First-principles data

orthorhombic LuSiNO2 in #74 (on the lattice of LuTiNO2) was studied in B1WC, where its onset of strong absorption (10 per μm) equals 4.487 eV, its reflectance at 589 nm equals 15.60 %, its refractive index at 589 nm equals 2.306, its extinction coefficient at 589 nm equals 0.000, its refractive index at 193 nm equals 2.850 and its extinction coefficient at 193 nm equals 0.959.
rhombohedral NaBe2Zn2P3 in #160 (R3m order with 50% unlike pairs) was studied in PBE0-1/3, where its onset of strong absorption (10 per μm) equals 3.701 eV, its reflectance at 589 nm equals 22.88 %, its refractive index at 589 nm equals 2.834, its extinction coefficient at 589 nm equals 0.000, its refractive index at 193 nm equals 3.649 and its extinction coefficient at 193 nm equals 2.908.
Within r²SCAN, tetragonal CsRbK2Sr4Bi4 in #107 (-0.8% biaxial strain in the (001) plane) is found to have an onset of strong absorption (10 per μm) of 2.066 eV, a reflectance at 589 nm of 29.32 %, a refractive index at 589 nm of 3.277, an extinction coefficient at 589 nm of 0.505, a refractive index at 193 nm of 1.047 and an extinction coefficient at 193 nm of 1.167.
Within r2SCAN50, γ-Ge3N4 in #227 (-2.4% biaxial strain in the (110) plane, other dimensions held) is found to have an onset of strong absorption (10 per μm) of 7.980 eV, a reflectance at 589 nm of 12.82 %, a refractive index at 589 nm of 2.115, an extinction coefficient at 589 nm of 0.000, a refractive index at 193 nm of 2.381 and an extinction coefficient at 193 nm of 0.000. When unstrained Ge3N4 (Fd-3m) is measured, the refractive index is 2.4 (Brillouin scattering combined with laser ultrasonics).